crystal	space group	case	experimental value	method	remark	result
NaGe2N3	Cmc21	-1.5% uniaxial strain along [010]	-	GGA-PBE	-	lowest optical phonon frequency at Γ (imaginary shown as negative) 145.7 cm-1; ⟨ε∞⟩ 5.151; zero-frequency electronic refractive index (directional average) 2.270
orthorhombic GaAlNAs	Pmm2, no. 25	-	-	GGA-PBE	-	first-shell N bond distance (max.) 2.116 Å
rhombohedral Mg2CaHgO4	R3m, no. 160	pressurized to 20 GPa	-	HSE06 hybrid DFT	-	calculated electronic band gap 2.9 eV
monoclinic InGaAl2N4	Pm, no. 6	-	-	GGA-PBEsol	-	CBM effective mass 0.22 m_e
rhombohedral ScYO3	R3c, no. 161	-	-	r2SCAN meta-GGA	-	formation enthalpy -3.9 eV per atom
BeZn3S4	P3m1	-2% biaxial strain in the (11-20) plane	-	PBEsol+D3	-	CBM effective mass 0.21 m_e
orthorhombic Mn2PbNb2O9	Cmc21, no. 36	-	-	r2SCAN meta-GGA	-	net spin moment 0.6 μB/atom
cubic NaPbI3	Pm-3m, no. 221	-	-	MS2	-	CBM effective mass 0.16 m_e
tetragonal SrPd2Sb2	P4/nmm, no. 129	-	-	GGA-PBEsol	doubtful: it includes the strain energy of another functional's geometry	formation enthalpy -0.8 eV per atom
calcite-type AlBO3	R-3c	-1.5% biaxial strain in the (0001) plane	unstrained AlBO3 (R-3c): volume 7.91 Å³/atom (diffraction)	vdW-DF-C09	-	average volume per atom 8 Å^3/atom
orthorhombic La3Si2N3O4	Immm, no. 71	+1.5% biaxial strain parallel to (001)	-	vdW-DF-cx	-	directional harmonic mean hole mass ⟨1/mh*⟩⁻¹ 1.796 m_e; strain energy per atom 4.455 meV/atom; mean biaxial stress (tension positive) 3.832 GPa
orthorhombic Li2FeO3	Cmc21, no. 36	-1% biaxial strain parallel to (100)	-	GGA-PBEsol	doubtful: the gap is so narrow that the bands may be inverted	directional harmonic mean hole mass ⟨1/mh*⟩⁻¹ 4.180 m_e